Calculated properties

## L12-ordered Au₃Cu, biaxially strained by +2% in the (110) plane
HISS results
lowest optical phonon frequency at Γ (imaginary shown as negative): 78.28 1/cm

## CdHgSTe (R3m), biaxially strained by -1.2% in the (10-10) plane
MACE-MPA-0 (machine-learned potential) results
lowest optical phonon frequency at Γ (imaginary shown as negative): 20.85 1/cm

## Ba₂Ga₃Si (P6/mmm), -3% biaxial strain in (11-20), no Poisson relaxation
HISS results
density of states N(E) averaged over approximately EF ± 0.4 eV: 0.353 states/eV per atom
strain energy Es: 20.73 meV per atom
average in-plane stress (σxx + σyy)/2 (tensile > 0): -4.212 GPa

## CaB2ZrS3O3 (P1)
WC results
hole conductivity effective mass (directional harmonic mean): 1.077 m0

## HfSi₂C₃ (Pmm2)
DFT (LDA) results
remark: doubtful: it includes the strain energy of another functional's geometry
heat of formation: -0.04 eV/atom

## SrLaZn2Si2 (P-3m1)
PBEsol+SOC results
remark: doubtful: the average over energy may be far from the value at the Fermi level itself, and can even change the other way
density of states N(E) averaged over approximately EF ± 0.2 eV: 0.429 states/eV per atom

## BaCuAlSi2 (I-4m2)
DFT (r2SCAN) results
electrical resistivity at 300 K: 46.1 micro-ohm cm

## HgV2O6 (Amm2)
hybrid DFT (HSE06) results
V/N: 17.7 Å³/atom
measured: HgV2O6 (Pbca): volume 11.81 Å³/atom (diffraction)

## 4H-SiC (P63mc), +4.5% shear strain between [0001] and [1-100]
DFT (LDA) results
strain energy Es: 10.38 meV per atom
shearing stress (τ): 7.216 GPa

## YScNb₂O₈ (P2)
DFT-PBEsol results
heat of formation: -3.18 eV/atom

## In₃NPSb (P3m1)
HISS results
density of states N(E) averaged over approximately EF ± 0.2 eV: 0.094 states/eV per atom

## ordered SbSe₁.₅S₀.₅ (Cm)
DFT (LDA) results
remark: doubtful: it includes the strain energy of another functional's geometry
E_mix (ref. SbSe₂ and SbS₂, both C2/m): -4.663 meV per atom